Calculated properties

Task: estimate the DFT (r2SCAN) result for Heusler Ni2MnSn (Fm-3m).
Answer: highest magnetic moment on any atom 3.84 Bohr magnetons, saturation magnetization 0.95 T, magnitude of the spin polarisation P at the Fermi energy 22 % and min(E_non-FM) − EFM 83 meV per magnetic atom
Experiment gives it a saturation magnetisation of 0.754 T (full Heusler, approximate value).

Q: What does DFT (r2SCAN) give for Mg₂Ir₃Zn (P6₃/mmc, no. 194) (remark: the magnetic order is undecided)?
A: The highest magnetic moment on any atom is 0.30 Bohr magnetons, the saturation magnetization is 0.00 T, the magnitude of the spin polarisation P at the Fermi energy is 0.0 % and the min(E_non-FM) − EFM is -2 meV per magnetic atom.

Q: What does r2SCAN+U give for CaNiO2 (R-3m)?
A: The highest magnetic moment on any atom is 1.70 Bohr magnetons, the saturation magnetization is 0.00 T and the min(E_non-FM) − EFM is -1.1 meV per magnetic atom.

Task: estimate the DFT (r2SCAN) result for PbMo₆S₈ Chevrel phase (remark: the magnetic order is undecided).
Answer: highest magnetic moment on any atom 0.12 Bohr magnetons, magnitude of the spin polarisation P at the Fermi energy 11 % and min(E_non-FM) − EFM 1 meV per magnetic atom

Q: What does r2SCAN+rVV10 give for Ti₂O₃ (Cmcm, no. 63)?
A: The highest magnetic moment on any atom is 0.42 Bohr magnetons, the saturation magnetization is 0.00 T, the magnitude of the spin polarisation P at the Fermi energy is 0.0 % and the min(E_non-FM) − EFM is -7 meV per magnetic atom.

Task: estimate the r2SCAN+U result for NiF₂ (R-3m, no. 166) (remark: the magnetic order is undecided).
Answer: highest magnetic moment on any atom 1.75 Bohr magnetons, saturation magnetization 0.66 T and min(E_non-FM) − EFM 0.0 meV per magnetic atom
Experimentally, NiF2 (tetragonal, P42/mnm) has an ordered moment of 2 μB (for Ni, 23 K).

Task: estimate the r2SCAN+rVV10 result for Cs₂CrF₆ (I4/mmm, no. 139) (remark: the magnetic order is undecided).
Answer: highest magnetic moment on any atom 1.60 Bohr magnetons, saturation magnetization 0.14 T and min(E_non-FM) − EFM 0.0 meV per magnetic atom

Task: estimate the DFT (PBEsol) result for Sc2Mg (I4/mmm).
Answer: highest magnetic moment on any atom 0.31 Bohr magnetons, saturation magnetization 0.16 T, magnitude of the spin polarisation P at the Fermi energy 36 % and min(E_non-FM) − EFM 6 meV per magnetic atom

Q: What does DFT (r2SCAN) give for Ti5Ru3 (Im-3m)?
A: The highest magnetic moment on any atom is 1.12 Bohr magnetons, the saturation magnetization is 0.00 T, the magnitude of the spin polarisation P at the Fermi energy is 0.0 % and the min(E_non-FM) − EFM is -44 meV per magnetic atom.

Q: What does DFT (r2SCAN) give for Co3Ge4 (I4122)?
A: The highest magnetic moment on any atom is 0.44 Bohr magnetons, the saturation magnetization is 0.12 T, the magnitude of the spin polarisation P at the Fermi energy is 95 % and the min(E_non-FM) − EFM is 19 meV per magnetic atom.

Q: What does DFT (r2SCAN) give for PtRuO₄ (Cmmm, no. 65)?
A: The highest magnetic moment on any atom is 0.93 Bohr magnetons, the saturation magnetization is 0.00 T, the magnitude of the spin polarisation P at the Fermi energy is 0.0 % and the min(E_non-FM) − EFM is -84 meV per magnetic atom.

Q: What does r2SCAN+rVV10 give for Y2HTe2 (P-6m2)?
A: The highest magnetic moment on any atom is 0.29 Bohr magnetons, the saturation magnetization is 0.00 T and the min(E_non-FM) − EFM is -29 meV per magnetic atom.

Task: estimate the DFT (r2SCAN) result for VCuP (Pnma, no. 62).
Answer: highest magnetic moment on any atom 1.82 Bohr magnetons, saturation magnetization 0.00 T, magnitude of the spin polarisation P at the Fermi energy 0.0 % and min(E_non-FM) − EFM -83 meV per magnetic atom

Q: What does r2SCAN+U give for spinel Fe₂GeO₄?
A: The highest magnetic moment on any atom is 3.48 Bohr magnetons, the saturation magnetization is 0.00 T and the min(E_non-FM) − EFM is -2 meV per magnetic atom.
When it is measured, the ordered moment is 4.05 μB (for Fe, 1.8 K, neutron powder diffraction).

Task: estimate the DFT (r2SCAN) result for delta-TiH₂ (Fm-3m, no. 225) (remark: the magnetic order is undecided).
Answer: highest magnetic moment on any atom 0.15 Bohr magnetons, saturation magnetization 0.13 T, magnitude of the spin polarisation P at the Fermi energy 12 % and min(E_non-FM) − EFM 2 meV per magnetic atom

Q: What does r2SCAN+U give for LiMn2FeO6 (R3)?
A: The highest magnetic moment on any atom is 3.90 Bohr magnetons, the saturation magnetization is 0.12 T and the min(E_non-FM) − EFM is -75 meV per magnetic atom.